Computed values

vdW-DF-C09 predicts that a neutral missing phosphorus atom (site 1 of 4) in Al3NP2 (No. 156) (48-atom cell) (remark: doubtful) has a net spin magnetic moment per cell of 0.416 μ_B and a largest atomic spin magnetic moment of 0.051 μ_B.

DFT-HSE06 gives silicon-site zinc (5-fold site) in ZrNi2Si3 (No. 12) (1 in 24) an electronic density of states near the Fermi level (within about 0.4 eV) of 0.309 states/eV per atom.

DFT-r2SCAN gives a neutral indium-on-yttrium antisite in YSc2InN4 (No. 10) (32-atom cell) a calculated largest spacing between adjacent energy levels near the Fermi level of 1.377 eV and a calculated energy separation between the highest filled and lowest empty states of 1.377 eV.

B1WC predicts that Zn4As2Se (No. 63) has a calculated largest spacing between adjacent energy levels near the Fermi level of 1.031 eV and a calculated energy separation between the highest filled and lowest empty states of 1.031 eV.

PBEsol+DMFT predicts that GdNi4Si (No. 65) (remark: 4f levels left out) has a calculated VBM–CBM gap of 0.0 eV.

r2SCAN+D3(BJ) gives platinum-site silver in sudovikovite (PtSe2) (1 in 9) an electronic density of states near the Fermi level (within about 0.4 eV) of 0.250 states/eV per atom.

DFT-r2SCAN predicts that K2BeGeCl6 (R3) has a K0 of 9 GPa.

DFT (LDA) predicts that a neutral missing arsenic atom (site 5 of 5) in In8P3As5 (No. 160) (48-atom cell) (remark: doubtful) has a net spin magnetic moment per cell of 0.339 μ_B and a largest atomic spin magnetic moment of 0.039 μ_B.

DFT (LDA) predicts that As substituting for Nb in LaNbO4 (I41/a) (25% As) has a calculated largest spacing between adjacent energy levels near the Fermi level of 4.217 eV and a calculated energy separation between the highest filled and lowest empty states of 4.217 eV. Experimentally, undoped LaNbO4 (monoclinic fergusonite, C2/c) has a band gap of 4.35 eV (powder, UV-vis diffuse reflectance).

DFT-r2SCAN predicts that phosphorus-site selenium (site 2 of 2) in Ga4NP2As (No. 8) (1 in 8) has a ΔE_sub of 0.2 eV.

DFT-HSE06 predicts that a thin (010)-oriented layer of ZrRuIn (about 12 Å thick ({001} on the underlying tetragonal axes), with Cd for the outermost In) has an electronic density of states near the Fermi level (within about 0.2 eV) of 0.673 states/eV per atom.

r2SCAN+SOC predicts that the (11-20) surface of HfZrSbAs (P-6m2) (9.7 Å film) has a work function φ of 4.0 eV.

optB88-vdW predicts that Ag7Al3(100) surface (No. 2) (7.8 Å film) has a calculated VBM–CBM gap of 0.0 eV.

DFT-HSE06 predicts that SrRhZn(010) surface (No. 62) (9.0 Å film) has a work function φ of 3.0 eV.

DFT-PBEsol predicts that silicon-site cadmium in 3C-SiC (No. 216) (1 in 27) (remark: doubtful: the moment doesn't fit the electron count, so bands are partly filled on this k-mesh) has a net spin magnetic moment per cell of 1.185 μ_B and a largest atomic spin magnetic moment of 0.105 μ_B.

DFT-HSE06 predicts that a neutral Al-on-Zn antisite in Mg5Zn4Al4 (P-1) (26-atom cell, from the pure elements) (remark: doubtful: it includes the strain energy of another functional's geometry) has an E_form of 0.3 eV.

WC gives gupeiite (Fe3Si) an electronic density of states near the Fermi level (within about 0.4 eV) of 0.938 states/eV per atom, a spin polarization near the Fermi level of 25.68 % and a largest atomic spin magnetic moment of 2.367 μ_B. Measurements on it find an ordered moment of 2.2 μB (D0_3 (AlFe3 type), for Fe, 0 K, C site).

DFT-r2SCAN gives a neutral missing palladium atom in CaPdCuGa (No. 160) (32-atom cell) an electronic density of states near the Fermi level (within about 0.4 eV) of 0.432 states/eV per atom.

DFT-r2SCAN predicts that a neutral missing indium atom (site 1 of 2) in Sr9In3O2 (No. 164) (28-atom cell) has an average outward displacement of the defect's nearest neighbors of 0.048 Å and a max. displacement of host atoms of 0.113 Å.

optB88-vdW predicts that the (10-10) surface of V2W7 (P-3m1) (15.2 Å film) has an electronic density of states near the Fermi level (within about 0.2 eV) of 0.585 states/eV per atom.

DFT-PBEsol predicts that Ag3AuSn (Cm) has a θD from elastic constants of 195.4 K.

PBEsol+DMFT predicts that nickel-site gallium in Mg4NiO5 (No. 12) (1 in 5) has a maximum long-time d-shell magnetic moment in the paramagnetic phase of 1.906 μ_B and a max. instantaneous d moment of 1.931 μ_B.

DFT-r2SCAN gives a neutral indium-on-aluminum antisite (site 2 of 2) in InGaAlP3 (No. 6) (24-atom cell) an average outward displacement of the defect's nearest neighbors of 0.121 Å and a max. displacement of host atoms of 0.138 Å.

DFT-HSE06 gives aluminum-site lead in La5Pd2Al (No. 69) (1 in 4) a ΔE_sub of -1.0 eV.

DFT-HSE06 gives Co2PtNi3(0001) surface (No. 166) (6.2 Å film) an electronic density of states near the Fermi level (within about 0.2 eV) of 0.251 states/eV per atom.

AM05 gives Zn2SiF8(100) surface (No. 12) (8.7 Å film) an E_vac − E_CBM of 3.8 eV.

r2SCAN+D3(BJ) predicts that a 2D form of Pt2S3Se (No. 12) (1 layer) has an energy of cleavage of 0.4 J/m^2.

r2SCAN+rVV10 gives V3CrSe8 (No. 166) a ΔHf of -0.8 eV atom⁻¹.

SG4 predicts that niobium-site lutetium (12-fold site) in Nb5Se4 (No. 87) (1 in 15) has an electronic density of states near the Fermi level (within about 0.4 eV) of 0.600 states/eV per atom.

r2SCAN-L gives Hf2PdNiSi2 (No. 160) a mean atomic volume of 17 Å^3/atom.

EAM (force field) gives AgCu2(110) surface (No. 139) (9.6 Å film) a γ_surf of 1.2 J/m^2.

HISS gives Ni6GaAl5 (No. 65) an electronic density of states near the Fermi level (within about 0.4 eV) of 0.284 states/eV per atom.